- rock-salt KBr (space group Fm-3m), at 4 GPa: PBE+D3(BJ) volume 29.9 Å³ per atom; vs observed: KBr (Fm-3m) at ambient pressure: volume 35.94 Å³/atom (diffraction)
- Ga3PSb2 (space group P3m1), at 4.5 GPa: PBEsol0 (remark: doubtful: the step to a band edge, which was taken from another method's bands, may not hold here) calculated band gap 0.35 eV
- Mg3HgSeSTe2 (space group P3m1): MACE-MPA-0 (machine-learned potential) volume 30.5 Å³ per atom
- PtNi (space group P2), -1.6% uniaxial strain along [001]: MACE-MPA-0 (machine-learned potential) volume 13.5 Å³ per atom